When unstrained MgGeO3 (C2/c) is measured, the volume is 10.88 Å³/atom (293 K, diffraction). Calculations on perovskite MgGeO3 in Pnma (-3% uniaxial strain along [001]) with DFT-PBEsol yield a volume per atom of 9 Å3/atom.